Simulation summary

| Crystal | Symmetry | Theory | Calculated band-gap energy [eV] | experimental value |
|---|---|---|---|---|
| Y2MoO5 | Pnma, orthorhombic | r²SCAN+U | 2.0 | - |
| CuAu-ordered Ga2AsP | - | G0W0 with spin-orbit coupling | 2.0 | Ga2AsP (alloy, F-43m): band gap = 2.0 eV (300 K) |
| ScGa3N4 | Cm, monoclinic | HSE06 hybrid DFT | 3.4 | - |
| EuIr4In2Ge4 | I-42m, tetragonal | HSE06 hybrid DFT | 0.3 | band gap = 0.26 eV (optical) |
| orthorhombic indium molybdate | - | PBE0 | 6.4 | - |
| CuIn3P2Te2 | P-4m2 | r²SCANh | 0.8 | - |
| antimony phosphide | R3m, rhombohedral | HSE06 hybrid DFT | 0.0 | - |
| YCoGa2 | Cmcm, orthorhombic | r2SCAN meta-GGA | 0.0 | - |
| Cd4ZnTe5 | I-4, tetragonal | DD-RSH-CAM with spin-orbit coupling | 1.8 | Cd4ZnTe5 (alloy, F-43m): band gap = 1.57 eV (300 K, optical transmission cut-on) |
| BaGaF5 | P212121, orthorhombic | an optimally tuned hybrid with spin-orbit coupling | 11.5 | - |
| AgMnVO4 | Pnma | r²SCAN+U | 2.2 | - |
| HgGa2Se2 | R-3m | rev-vdW-DF2 | 0.8 | - |
| La3GaO6 | Cmc21 | DD-r²SCANH with spin-orbit coupling | 6.5 | - |
| Ba2ZnS3 | Pnma, orthorhombic | r²SCAN+rVV10 | 2.3 | band gap = 3.18 eV (powder, optical absorption spectrum) |
| HgTl2O | R3m, rhombohedral | HSE06 hybrid DFT | 1.0 | - |
| actinium nitride | P63mc, hexagonal | r2SCAN meta-GGA | 0.3 | - |